{"compound": "PtMo", "space_group": "Pmma", "system": "(100) surface, 11.2-Å-thick slab", "method": "PBE+SOC", "work function [eV]": 4.99}
{"compound": "Sn4CuAu3", "space_group": "C2/m", "system": "(100) surface, 11.0-Å-thick slab", "method": "DFT (PBE)", "work function [eV]": 4.50}
{"compound": "D03 AlFe3", "system": "(110) surface, 4.0-Å-thick slab", "method": "DFT (PBEsol)", "work function [eV]": 4.76}
{"compound": "RuMo", "space_group": "P-6m2", "system": "(11-20) surface, 5.5-Å-thick slab", "method": "DFT (PBE)", "work function [eV]": 4.35}
{"compound": "ordered W0.75Mo0.25Si2", "space_group": "Cmmm", "system": "(010) surface, 3.9-Å-thick slab", "method": "DFT (PBEsol)", "work function [eV]": 4.48}
{"compound": "NiSi", "space_group": "Pmmn", "system": "(100) surface, 10.4-Å-thick slab", "method": "DFT (PBE)", "work function [eV]": 4.71, "experiment": "NiSi (Pnma): work function 4.82 eV"}
{"compound": "Sn2CdNi", "space_group": "P-3m1", "system": "(10-10) surface, 14.6-Å-thick slab", "method": "vdW-DF2", "work function [eV]": 4.12}
{"compound": "NiCuAl", "system": "(110) film, about 12 Å thick, with Sn for the outermost Al", "method": "DFT (PBEsol)", "work function [eV]": 4.39}
{"compound": "ordered W0.5Mo0.5O3", "system": "Ta_W center in a sheet, 1 out of 4", "method": "DFT (PBE)", "remark": "doubtful", "work function [eV]": 9.02}
{"compound": "fcc Rh", "system": "(110) surface, 6.7-Å-thick slab", "method": "DFT (PBEsol)", "work function [eV]": 4.65, "experiment": "work function 4.8 eV ((110) face)"}
{"compound": "Y2Te2Se", "system": "Br substituting for Te in a sheet, 1 in 14", "method": "r2SCAN+D3(BJ)-ATM", "remark": "doubtful", "work function [eV]": 5.05}
{"compound": "Al2CuNi", "space_group": "P4/mmm", "system": "(110) surface, 8.2-Å-thick slab", "method": "DFT (PBEsol)", "work function [eV]": 4.78}
{"compound": "ZrHfS2Te2", "space_group": "Pm", "system": "2D form, 2 layers thick", "method": "rev-vdW-DF2", "remark": "doubtful", "work function [eV]": 4.90}
{"compound": "FeSi-type RuGe", "system": "(001) surface, 4.9-Å-thick slab", "method": "DFT-LDA", "work function [eV]": 4.97}
{"compound": "AlTi", "space_group": "P-6m2", "system": "(11-20) surface, 10.0-Å-thick slab", "method": "DFT (PBE)", "work function [eV]": 3.46}
{"compound": "CdO", "system": "thin (001)-oriented layer, ~7 Å thick, outermost Cd replaced by Mn", "method": "DFT (PBE)", "work function [eV]": 3.46}
{"compound": "NiCuZn2", "space_group": "Pmmm", "system": "(110) surface, 4.2 Å film", "method": "r2SCAN meta-GGA", "work function [eV]": 4.64}
{"compound": "WN", "space_group": "P63mc", "system": "(10-10) surface, 7.5 Å film", "method": "DFT (PBEsol)", "work function [eV]": 4.42, "experiment": "WN (phase not stated): work function 5 eV (capacitor top electrode material)"}
{"compound": "CuAgZr4", "space_group": "C2/m", "system": "(100) surface, 5.7-Å-thick slab", "method": "DFT-LDA", "work function [eV]": 4.14}
{"compound": "NbTi2N3", "space_group": "I4/mmm", "system": "(001) surface, 19.4-Å-thick slab", "method": "revPBE", "work function [eV]": 3.03}
{"compound": "B1 ZrN", "system": "(001) surface, 6.8-Å-thick slab", "method": "DFT (PBEsol)", "work function [eV]": 2.24, "experiment": "ZrN (Fm-3m): work function 3.9 eV"}
{"compound": "TiSeTe", "space_group": "P3m1", "system": "2D form, 1-layer-thick film", "method": "PBE+D3(BJ)", "remark": "doubtful", "work function [eV]": 4.76}
{"compound": "delafossite CoPdO2", "system": "(11-20) surface, 8.6-Å-thick slab", "method": "DFT-LDA", "work function [eV]": 5.08, "experiment": "CoPdO2 (R-3m): work function 7.8 eV (single crystal, (0001) face, scanning tunnelling microscopy)"}
{"compound": "NiRhAs", "space_group": "P4/nmm", "system": "(001) surface, 12.2-Å-thick slab", "method": "r2SCAN meta-GGA", "work function [eV]": 4.37}
{"compound": "CuAgO4", "space_group": "Imma", "system": "(110) surface, 8.1-Å-thick slab", "method": "DFT (PBEsol)", "work function [eV]": 6.92}
{"compound": "In2ZnS4", "space_group": "P6_3mc", "system": "2D form, 1-layer-thick film", "method": "DFT-LDA", "remark": "doubtful", "work function [eV]": 6.67}
{"compound": "TaSSe", "space_group": "P21/m", "system": "sheet, 5 layers", "method": "rev-vdW-DF2", "work function [eV]": 5.05}
{"compound": "NbTaCN", "space_group": "R-3m", "system": "(11-20) surface, 7.8-Å-thick slab", "method": "r2SCAN meta-GGA", "work function [eV]": 3.78}
{"compound": "AgLi", "space_group": "R-3m", "system": "(10-10) surface, 4.2-Å-thick slab", "method": "DFT (PBEsol)", "work function [eV]": 3.73}
{"compound": "RuC2", "space_group": "Pmmn", "system": "(100) surface, 6.4-Å-thick slab", "method": "DFT (PBEsol)", "work function [eV]": 4.75}
{"compound": "face-centered cubic Ti", "system": "(110) surface, 11.5-Å-thick slab", "method": "DFT (PBE)", "work function [eV]": 3.32, "experiment": "Ti (P63/mmc): work function 4.2 eV (photoelectric emission)"}
{"compound": "c-BAs", "system": "(110) surface, 5.1-Å-thick slab", "method": "r2SCAN meta-GGA", "work function [eV]": 5.70}